Computed values

| Formula | Space group | Case | Method | Remark | Result | expt. |
|---|---|---|---|---|---|---|
| LaScO₃ (lanthanum scandate) | R3̄c | fixed LaAlO₃ cell | GGA-PBEsol | - | lowest zone-centre optic mode frequency (negative when imaginary) -127.0 cm-1; direction-averaged optical dielectric constant 5.327; static refractive index n(0) averaged over directions 2.308; optical anisotropy Δn (ne − no) -0.100 | LaScO3 (Pnma): refractive index = 2.11 (film, ellipsometry at 400 nm) |
| ZnAu₂SiSe₂Te₂ | C2 | - | PBEsol+U | - | effective mass of electrons 0.24 m_e | - |
| Co₂MnSi | Fm3̄m | fixed MnRh₂Si cell | GGA-PBEsol | - | mean density of states in a window of roughly ±0.2 eV centred on EF 0.395 states/eV per atom; mean Fermi speed 4.300 10⁵ m/s; degree of spin polarisation around EF 85.02 %; polycrystalline shear modulus in the Voigt-Reuss-Hill approximation 60.10 GPa; Hill-averaged Young's modulus 146.7 GPa; elastic stiffness constant C11 149.2 GPa | - |
| Mn₃LiO₆ | C2/m | - | CHGNet 0.3.0 (machine-learned potential) | - | average volume per atom 11.6 A^3/atom | - |
| NiPbCl6 | R-3 | - | optB88-vdW | - | lowest zone-centre optic mode frequency (negative when imaginary) 59.87 cm-1 | - |
| AgCuLa₂Ca₂O₈ | Amm2 | fixed Ba₂La₂CuAgO₈ cell | GGA-PBEsol | - | mean density of states in a window of roughly ±0.4 eV centred on EF 0.263 states/eV per atom | - |
| V3Pt5 | P4/mmm | - | r2SCAN+rVV10 | - | calculated energy band gap 0.00 eV | - |
| TaCrMg₂N₄ | P2/m | - | GGA-PBEsol | - | average volume per atom 9.8 A^3/atom | - |
| alpha-PbO2-type tin dioxide | - | ε_[001] = +2.4%, uniaxial | HSEsol | - | calculated Eg^dir 2.921 eV; median energy of optical excitations 10.64 eV | SnO2 (Pbcn): band gap = 3.74 eV (film, optical transmission) |
| MoO₂ (molybdenum dioxide) | Fm3̄m | - | r²SCAN | - | density 7.090 g/cm^3; average nearest-neighbor distance 2.135 Å; a-axis lattice constant 4.930 Å; shortest Mo nearest-neighbor distance 2.135 Å | MoO2 (distorted rutile, P21/c): density = 6.47 g/cm³ |
| CrRb₃S₄ | I4̄3m | fixed Rb₃CrSe₄ cell | N12 | - | mean density of states in a window of roughly ±0.2 eV centred on EF 0.588 states/eV per atom; degree of spin polarisation around EF 99.99 %; highest spin magnetic moment among all atomic sites 0.946 μB | - |
| Sn₄Ir₃ | C2/m | ε_[100] = -2.4%, uniaxial | GGA-PBEsol | - | distance from tin to the furthest atom in its first coordination sphere 2.982 Å; mean strain normal to the load axis 0.768 % | - |
| Ba3GaO | Pm-3m | - | r²SCAN | - | density 5.172 g/cm^3; average nearest-neighbor distance 2.938 Å; a-axis lattice constant 5.426 Å; mean Ga-site bond distance (CN = 12) 3.837 Å | - |
| HgMg₂S₂Te | Cmc2₁ | - | GGA-PBEsol | - | calculated Eg^dir 1.515 eV | - |
| Al4NP2Sb | Pm | - | PET-MAD-S 1.6 (machine-learned potential) | - | compression modulus 81 GPa | - |
| RhPtNiGa | F-43m | +1.5% biaxial strain in the (110) plane | HSE | - | calculated energy band gap 0.00 eV | - |
| Ti2VSi3 | Amm2 | - | r²SCAN | - | average volume per atom 13.9 A^3/atom | - |
| PdPt2AsTe | P21/m | on the lattice of PdNi2AsTe | AM05 | - | mean density of states in a window of roughly ±0.2 eV centred on EF 0.562 states/eV per atom | - |
| ScO₂ (scandium dioxide) | C2/m | - | HSE | - | E_form -3.03 eV/atom | - |
| TiCdN₂ | I4̄2d | - | MS1 | doubtful: the result may have an error that comes from the set-up or the analysis | effective mass of electrons 0.78 m_e | - |
| Al₂In₄P₅As | P3m1 | (0001) biaxial strain, ε = +0.8% | GGA-PBEsol | - | calculated energy band gap 0.71 eV | - |
| Mg₂SiSe₄ | Fd3̄m | - | PET-OMat-S (machine-learned potential) | - | E_form -0.77 eV/atom | - |
| CuV₇ | Im3̄m | - | PET-OMAD-S (machine-learned potential) | - | average volume per atom 12.7 A^3/atom | - |
| Pd₃IrZr₂Si₄ | P4̄m2 | - | LDA | - | calculated energy band gap 0.00 eV | - |